## zircon-type erbium(III) phosphate
hybrid DFT (HSE06) results
lattice parameter along the a axis: 6.855 Å
unit cell dimension c: 5.962 Å
experimental value: a = 6.863, c = 6.007 Å (zircon)

## InSmBa$_2$Te$_5$ [Cmc2$_1$, #36]
vdW-DF2 results
lattice parameter along the a axis: 4.719 Å
lattice parameter b: 21.157 Å
unit cell dimension c: 14.752 Å
experimental value: a = 4.535, b = 20.151, c = 14.086 Å (153 K, diffraction, on the paper's own axes)

## Bi$_2$Ca [Cmcm, #63]
DFT (PBEsol) results
lattice parameter along the a axis: 4.719 Å
lattice parameter b: 16.823 Å
unit cell dimension c: 4.508 Å
experimental value: a = 4.696, b = 17.081, c = 4.611 Å (orthorhombic ZrSi2 type, 300 K, powder XRD, on the paper's own axes)

## 211 MAX phase chromium aluminium carbide
vdW-DF3-opt2 results
lattice parameter along the a axis: 2.830 Å
unit cell dimension c: 12.632 Å
experimental value: a = 2.86, c = 12.8 Å

## tetrachlorotitanium (TiCl$_4$) [P2$_1$/c, #14]
r2SCAN+rVV10 results
lattice parameter along the a axis: 9.558 Å
lattice parameter b: 6.406 Å
unit cell dimension c: 9.577 Å
β: 102.05 °

## Pt$_3$Tm [Pm-3m, #221]
MS2 results
lattice parameter along the a axis: 4.021 Å
experimental value: a = 4.042 Å (ordered Cu3Au type)

## Ru$_3$Ba$_4$O$_{10}$ [Cmce, #64]
hybrid DFT (HSE06) results
lattice parameter along the a axis: 5.774 Å
lattice parameter b: 13.216 Å
unit cell dimension c: 13.060 Å
experimental value: a = 5.767, b = 13.245, c = 13.064 Å (10 K, neutron powder diffraction, on the paper's own axes)

## lanthanum tetraboride (LaB$_4$) [P4/mbm, #127]
r2SCAN0 results
lattice parameter along the a axis: 7.305 Å
unit cell dimension c: 4.177 Å
experimental value: a = 7.323, c = 4.181 Å (tetragonal)

## tetragonal tungsten monoboride
DFT (LDA) results
lattice parameter along the a axis: 3.101 Å
unit cell dimension c: 16.772 Å
experimental value: a = 3.115, c = 16.92 Å (α-MoB type, tetragonal)

## orthorhombic perovskite silver metaniobate [Pbcm, #57]
HSEsol results
lattice parameter along the a axis: 5.507 Å
lattice parameter b: 5.576 Å
unit cell dimension c: 15.439 Å
experimental value: a = 5.546, b = 5.603, c = 15.636 Å (292 K, diffraction, on the paper's own axes)

## tetragonal iron hemiboride
DFT (PBE) results
lattice parameter along the a axis: 5.053 Å
unit cell dimension c: 4.231 Å
experimental value: a = 5.11, c = 4.249 Å (CuAl2 type)

## modified-fluorite ruthenia
rVV10 results
lattice parameter along the a axis: 4.914 Å
experimental value: a = 4.859 Å (time-of-flight neutron powder diffraction)

## Pb7O4(BO3)Br3 [C2/c]
DFT (PBEsol) results
lattice parameter along the a axis: 16.129 Å
lattice parameter b: 8.910 Å
unit cell dimension c: 21.271 Å
β: 97.09 °

## zinc orthosilicate (Zn$_2$SiO$_4$) [R-3, #148]
PBE+D3 results
lattice parameter along the a axis: 14.028 Å
unit cell dimension c: 9.353 Å
experimental value: a = 13.94, c = 9.309 Å (willemite (phenacite type), 298 K, X-ray diffraction)

## GaPd [P2$_1$3, #198]
DFT (PBE) results
lattice parameter along the a axis: 4.962 Å
experimental value: a = 4.897 Å (295 K, diffraction)

## HoAu2 [I4/mmm]
RPBE results
lattice parameter along the a axis: 3.773 Å
unit cell dimension c: 9.116 Å
experimental value: a = 3.677, c = 8.94 Å (diffraction)